{"compound": "ordered In0.5Al0.5N", "space_group": "#164", "method": "PET-OMat-S (machine-learned potential)", "atomic volume [Å³ per atom]": 13.0}
{"compound": "bismuth antimonide", "space_group": "#160", "method": "vdW-DF-C09", "elastic stiffness constant C44 [GPa]": 18.36, "Poisson's ratio νH in the Hill approximation": 0.283, "polycrystalline longitudinal sound velocity [km/s]": 2.822, "polycrystalline shear wave velocity [km/s]": 1.554, "Debye temperature from elastic constants [K]": 160.7}
{"compound": "BiIn2Ni6Sb", "space_group": "#187", "method": "MACE-MPA-0 (machine-learned potential)", "lowest Γ-point phonon frequency excluding acoustic modes (imaginary reported as negative) [cm^-1]": 45.09}
{"compound": "Au2GeS4Sr", "space_group": "#23", "method": "DFT-HSE06", "calculated lowest direct bandgap [eV]": 1.617, "median optical transition energy E_med [eV]": 5.778}
{"compound": "hexachlorobenzene", "space_group": "#14", "method": "r²SCAN+D3(BJ)", "atomic volume [Å³ per atom]": 18.6}
{"compound": "B20 manganese monosilicide", "space_group": "#198", "system": "(110) biaxial strain, ε = +1%", "expt.": "unstrained MnSi (P213): volume 11.84 Å³/atom (diffraction)", "method": "DFT-PBEsol", "atomic volume [Å³ per atom]": 11.4}
{"compound": "InAlO3", "space_group": "R3c", "system": "-0.5% biaxial strain in the (0001) plane", "method": "optB88-vdW", "effective mass of electrons [m_0]": 0.31}
{"compound": "Mg3ZnS4", "space_group": "P-43m", "method": "DFT-HSE06", "atomic volume [Å³ per atom]": 21.9}
{"compound": "krypton", "space_group": "#225", "system": "pressurized to 6 GPa", "expt.": "Kr (solid, Fm-3m) at ambient pressure: electron mass 0.5 m_e (from Wannier series of methyl iodide impurity, impurity absorption spectra)", "method": "PBEsol+D3", "effective mass of electrons [m_0]": 0.34}
{"compound": "Au6HfPd", "space_group": "#5", "method": "DFT-PBEsol", "density of states N(E) averaged over approximately EF ± 0.4 eV [states/eV per atom]": 0.406, "E_rel (reference: C2/m ordering, 50% unlike pairs) [meV per atom]": 7.598}
{"compound": "AsBi2Ga5Sb2", "space_group": "#119", "method": "DFT (LDA)", "density of states N(E) averaged over approximately EF ± 0.2 eV [states/eV per atom]": 0.060}
{"compound": "K2Mo2O8Pb", "space_group": "#166", "method": "DFT-HSE06", "calculated lowest direct bandgap [eV]": 4.547}
{"compound": "TaZn7", "space_group": "#225", "system": "+1.5% uniaxial deformation along [111]", "method": "SCAN", "density of states N(E) averaged over approximately EF ± 0.2 eV [states/eV per atom]": 0.247}
{"compound": "NbCo2Sb", "space_group": "Fm-3m", "method": "DFT (LDA)", "net magnetic moment μ [μB/atom]": 0.00}
{"compound": "AlBiGa2N4", "space_group": "#39", "method": "r²SCAN-L", "remark": "doubtful: it includes the strain energy of another functional's geometry", "configurational energy (I-4 ordering taken as zero) [meV per atom]": 3.049}
{"compound": "BiIn2FeO6", "space_group": "R3", "method": "DFT-PBEsol", "remark": "not the ground state", "lowest Γ-point phonon frequency excluding acoustic modes (imaginary reported as negative) [cm^-1]": 106.0}
{"compound": "CPb6Si3", "space_group": "#119", "method": "SCAN", "remark": "doubtful", "density of states N(E) averaged over approximately EF ± 0.2 eV [states/eV per atom]": 0.395}
{"compound": "PdPtB", "space_group": "P2/m", "system": "+2.25% biaxial strain in the (001) plane, other dimensions held", "method": "DFT-PBEsol", "calculated band gap Eg [eV]": 0.00}
{"compound": "In2Al4N3As3", "space_group": "P3m1", "method": "TM", "density of states N(E) averaged over approximately EF ± 0.4 eV [states/eV per atom]": 0.090}
{"compound": "beta-oxygen", "space_group": "#166", "method": "TM", "remark": "doubtful", "orientationally averaged effective hole mass (harmonic average) [m_0]": 4.654}
{"compound": "CsGe2PdRb", "space_group": "#187", "method": "DFT-PBEsol", "lowest Γ-point phonon frequency excluding acoustic modes (imaginary reported as negative) [cm^-1]": 14.50}
{"compound": "Ga2MnO8Sb", "space_group": "#65", "system": "pressurized to 15 GPa", "method": "DFT-r2SCAN", "density of states N(E) averaged over approximately EF ± 0.4 eV [states/eV per atom]": 0.210, "spin polarization near EF [%]": 76.97, "largest local magnetic moment (spin contribution) [Bohr magnetons]": 2.276}
{"compound": "CoNi4Pd", "space_group": "#12", "method": "EAM (force field)", "lowest Γ-point phonon frequency excluding acoustic modes (imaginary reported as negative) [cm^-1]": 101.6}
{"compound": "CuAlSnSe4", "space_group": "Imma", "method": "DFT-r2SCAN", "atomic volume [Å³ per atom]": 22.3}
{"compound": "ordered MoIn0.5Ga0.5O4", "space_group": "#44", "system": "pressurized to 5 GPa", "method": "DFT-PBEsol", "atomic volume [Å³ per atom]": 11.0}
{"compound": "Al5W", "space_group": "#155", "method": "DFT-PBEsol", "density of states N(E) averaged over approximately EF ± 0.2 eV [states/eV per atom]": 0.261}
{"compound": "La2MgNbO6", "space_group": "#148", "method": "LAK", "remark": "doubtful: it includes the strain energy of another functional's geometry", "formation energy [eV atom⁻¹]": -3.33}
{"compound": "Fe9Co2Mn", "space_group": "P4/mmm", "method": "MEAM (force field)", "elastic stiffness constant C44 [GPa]": 129.1, "Poisson's ratio νH in the Hill approximation": 0.313, "polycrystalline longitudinal sound velocity [km/s]": 6.027, "polycrystalline shear wave velocity [km/s]": 3.143, "Debye temperature from elastic constants [K]": 461.1}
{"compound": "AuRhSnTi", "space_group": "#216", "method": "DFT-r2SCAN", "density of states N(E) averaged over approximately EF ± 0.2 eV [states/eV per atom]": 0.675, "⟨vF⟩ [10⁵ m/s]": 3.347}
{"compound": "S2SbSc4", "space_group": "#63", "method": "DFT-HSE06", "atomic volume [Å³ per atom]": 20.2}
{"compound": "ordered Hf0.25Ti0.75Se2", "space_group": "#12", "system": "(001) biaxial strain, ε = +1.5%", "method": "PET-MAD-S 1.6 (machine-learned potential)", "atomic volume [Å³ per atom]": 23.3}
{"compound": "Cu3Ta5", "space_group": "#123", "method": "DFT-r2SCAN", "density of states N(E) averaged over approximately EF ± 0.2 eV [states/eV per atom]": 0.714}